DFT results

hcp Kr [#194], at 1.5 GPa by HSE06+BSE => binding energy E_bind of the lowest momentum-direct exciton 1.329 eV, optical gap (lowest bright exciton) 7.474 eV, refractive index n at 589 nm with electron-hole interaction 1.602; vs observed: Kr (fcc, Fm-3m) at ambient pressure: exciton binding energy = 1.53 eV (Wannier series Rydberg from n>1 states; n=1 exciton deviates, exciton series spectra); Kr (solid, Fm-3m) at ambient pressure: refractive index = 1.367 (at 589 nm, 67 K)
In3AlGa2P3Sb3 [P31m] by PBEsol => C44 23.64 GPa, VRH Poisson's ratio 0.280, empirical-model Hv 4.537 GPa, v_L (polycrystal) 4.452 km s⁻¹, polycrystalline shear wave velocity 2.460 km s⁻¹, elastic Debye temperature θ_D 272.0 K
SnZrTe₄ [#44] by r2SCAN => D(E) averaged from about 0.2 eV below to about 0.2 eV above E_F 0.298 states/eV per atom
GaPdCaGe [#160] by r2SCAN => D(E) averaged from about 0.2 eV below to about 0.2 eV above E_F 0.412 states/eV per atom, Fermi-surface average of v_F 6.383 10⁵ m/s
AuGeSb [#216], +1% uniaxial strain along [110] by HSE06 => calculated band gap 0.0 eV
C₅H₁₁NO₂ [#14], at 4 GPa by r²SCAN+D3(BJ)-ATM => cell volume per atom 7 A^3/atom; vs observed: C5H11NO2 (P21/c) at ambient pressure: volume = 8.79 Å³/atom (100 K, diffraction)
Cu₅PdP [#123] by PET-OMat-S (machine-learned potential) (remark: without LO-TO splitting) => highest-frequency Γ mode without LO–TO splitting 304 cm⁻¹
CuPbF₄ [#12] by PBEsol => conduction-band effective mass 1.91 m0
TaWSSe3 [P-3m1], at 6 GPa by rev-vdW-DF2 => D(E) averaged from about 0.4 eV below to about 0.4 eV above E_F 0.344 states/eV per atom
GeHfO₃ [#160] by PBEsol => lowest optical phonon frequency at Γ (imaginary shown as negative) 161.0 cm⁻¹, average ε_∞ 4.926, mean long-wavelength refractive index 2.219, refractive index difference n_e − n_o -0.089
Pd₅Rh₃ [#119] by PET-OMAD-S (machine-learned potential) => Voigt–Reuss–Hill shear modulus 82.53 GPa, modulus of elasticity (Hill average) 220.6 GPa, C11 298.6 GPa, C12 189.1 GPa, C13 187.5 GPa, C33 299.8 GPa
rock-salt RbCl [Fm-3m] by r2SCAN => cell volume per atom 36 A^3/atom; vs observed: volume = 35.63 Å³/atom (diffraction)
WNb₆ [#148] by PBEsol+DMFT => maximum dynamically screened moment of a d shell in the paramagnetic state 0.117 μB, largest instantaneous d-shell magnetic moment 1.736 μB, quasiparticle mass renormalisation 1.100
Na2LiCoH6 [Fm-3m] by r²SCAN+SOC => conduction-band effective mass 0.93 m0
SnV₂ [#139], +4.5% biaxial strain in the (001) plane, other dimensions held by BLYP => D(E) averaged from about 0.2 eV below to about 0.2 eV above E_F 0.713 states/eV per atom, Fermi-surface average of v_F 2.909 10⁵ m/s
InLaS₂ [#166], +1.5% biaxial strain in the (0001) plane by HSE06 => calculated minimum direct energy gap 2.632 eV, m_h* (harmonic average over directions) 0.349 m0, elastic strain energy 3.007 meV/atom, average in-plane stress (tensile positive) 1.123 GPa
Ni₃CoPd₂Ru₂Mn₄ [#107] by PBEsol => cell volume per atom 12 A^3/atom
Mo4Ag [I4/m] by BEEF-vdW => cell volume per atom 16 A^3/atom
ZnS [P3m1], +1% biaxial strain in the (10-10) plane by PET-OMAD-S (machine-learned potential) => cell volume per atom 19 A^3/atom; vs observed: unstrained ZnS (4-layer polytype, P63mc): volume = 19.81 Å³/atom (diffraction)
Al5As4Sb [I-4] by PBEsol => m_h* (harmonic average over directions) 0.222 m0, Voigt–Reuss–Hill shear modulus 36.79 GPa, modulus of elasticity (Hill average) 93.49 GPa, C11 109.3 GPa, C12 42.98 GPa
Pb₃MgS₄ [#12], -1% biaxial strain in the (001) plane by rSCAN => m_h* (harmonic average over directions) 0.240 m0
Au₂Pd [#65] by PET-OMat-S (machine-learned potential) => formation energy per atom -0.1 eV/atom
MgBeCd4S6 [Cm] by PET-MAD-S 1.6 (machine-learned potential) => Voigt–Reuss–Hill shear modulus 21.42 GPa, modulus of elasticity (Hill average) 57.92 GPa, VRH Poisson's ratio 0.352, v_L (polycrystal) 4.761 km s⁻¹, polycrystalline shear wave velocity 2.276 km s⁻¹, elastic Debye temperature θ_D 269.6 K
Rh₂TaMg [#225] by AM05 (remark: doubtful: it includes the strain energy of another functional's geometry) => formation energy per atom -0.5 eV/atom
CoPtNi6Si8 [Pm], -3% biaxial strain in the (001) plane by PBEsol => cell volume per atom 12 A^3/atom
C₇H₃F₂As [#11], at 2 GPa by HSE06+D3 => conduction-band effective mass 2.12 m0
V₂NbTaO₆ [#146], spins alternating (0001) planes by r2SCAN => calculated band gap 0.2 eV
Co2Pd3Fe [Pmm2], -1.5% uniaxial strain along [001], other dimensions held by AM05 => total magnetic moment per atom 1.2 μB/atom
Ru₃SrBa₂O₉ [#166], at 3 GPa by CHGNet 0.3.0 (machine-learned potential) => cell volume per atom 14 A^3/atom
Ba2SiS4 [Ama2] by DSH => calculated band gap 4.9 eV
C18H12Br4 [P-1], at 8 GPa by HSE06+D3(BJ) => calculated band gap 1.7 eV
Pb₄Ba₃ [#71] by SCAN+rVV10 => D(E) averaged from about 0.2 eV below to about 0.2 eV above E_F 0.639 states/eV per atom